Calculated properties

crystal  space group  system  experimental value  functional  remark  result
Sr2MnNbO6  Fm-3m, cubic  -  -  r²SCAN  -  DOS within ~0.2 eV of EF 0.166 states/eV per atom; spin polarization near the Fermi level 100 %; largest on-site spin moment 3.703 Bohr magnetons
Sr4MgO5  I4/mmm, tetragonal  -  -  HSE06  -  calculated minimum direct band gap 4.626 eV
Pb3CdSe4  I4/mmm, tetragonal  -  -  r²SCAN  -  volume 28.0 Å3/atom
Si-III  -  uniaxially strained by +3% along [110], zero transverse strain  -  r²SCAN  -  ΔE vs. the undeformed cell 9.432 meV atom⁻¹; uniaxial stress σ (positive in tension) 5.375 GPa
CsCuSe  P63/mmc, hexagonal  -  -  HSE12  -  calculated bandgap 1.72 eV
NbMoN2  Pmma, orthorhombic  -  -  LDA  -  DOS within ~0.2 eV of EF 0.449 states/eV per atom
HgPbTe2  P63mc  -  -  PET-OMAD-S (machine-learned potential)  -  volume 39.9 Å3/atom
C16H8F6O6S2  P-1  at 1.5 GPa  -  HSE06+D3  -  calculated bandgap 2.59 eV
Al8P2As4BiSb  I-42m, tetragonal  -  -  PET-OMat-S (machine-learned potential)  -  ΔHf -0.36 eV per atom
Rn  P63/mmc, hexagonal  -  -  HSE06+D3  -  bulk modulus K 2 GPa
delafossite YCuO2  R-3m  +2% biaxial strain in the (0001) plane  -  r²SCAN  -  me* 0.69 m₀
Cr5Te4  I4/m  -  -  GGA-PBEsol  -  density ρ 7.764 g cm⁻³; mean nearest-neighbour (NN) spacing 2.513 Å; a-axis length 9.267 Å; c-axis lattice parameter 3.837 Å; average first-shell bond length around the Cr site 2.560 Å
Cr2NiAu  P4/mmm  +2.4% uniaxial strain along [110]  -  rev-vdW-DF2  -  total magnetic moment per atom 0.00 μB per atom
MgZnGa2Al2O8  Imm2  -1% biaxial strain in the (001) plane  -  evGW0@r2SCAN  -  absorption edge at α = 10 μm⁻¹ 7.163 eV; reflectance (589 nm) 6.779 %; refractive index at 589 nm 1.704; 589 nm extinction coefficient 0.000; refractive index at 193 nm 1.941; 193 nm extinction coefficient 0.006
PuRh2Si2  I4/mmm  +3% biaxial strain in the (100) plane  -  PBEsol+SOC  not the ground state  DOS within ~0.2 eV of EF 1.523 states/eV per atom; largest on-site spin moment 4.594 Bohr magnetons; maximum on-site orbital magnetic moment (absolute value) 2.596 Bohr magnetons
Mg3PdAu5Zn3  Imm2, orthorhombic  uniaxial strain ε = +0.5% along [100]  -  r²SCAN  -  volume 16.2 Å3/atom
Ti3NbC3  Cmcm  -  -  GGA-PBEsol  without LO-TO splitting  highest phonon wavenumber at q = 0 (without LO–TO splitting) 678 cm-1
2H-NbSe2  -  uniaxial strain ε = -1% along [11-20]  unstrained NbSe2 (P63/mmc): band gap 0 eV (a metal, no gap)  PBEsol+DMFT  -  calculated bandgap 0.00 eV
SbGaS3  R3m, rhombohedral  -  -  LDA  -  calculated bandgap 0.49 eV
SnMoSe4  C2/m  -  -  HSE06  doubtful: it includes the strain energy of another functional's geometry  ΔHf -0.29 eV per atom
V2PdAu  P4/mmm, tetragonal  lattice parameters set to V2PdCu values  -  HSE06  -  second-order elastic constant C13 234.1 GPa; second-order elastic constant C33 463.7 GPa; second-order elastic constant C44 166.1 GPa; VRH Poisson's ratio 0.323
Fe10CoPd  C2/m  +1% uniaxial strain along [010]  -  HSE06  -  total magnetic moment per atom 2.60 μB per atom
W2MoCo3  Pmm2, orthorhombic  at 6 GPa  -  GGA-PBEsol  -  calculated bandgap 0.00 eV
ZnAu  P4/mmm, tetragonal  lattice parameters set to TaAu values  unstrained ZnAu (Pm-3m): bulk modulus 138.4 GPa (single crystal, from measured elastic constants)  GGA-PBEsol  -  bulk modulus K 78 GPa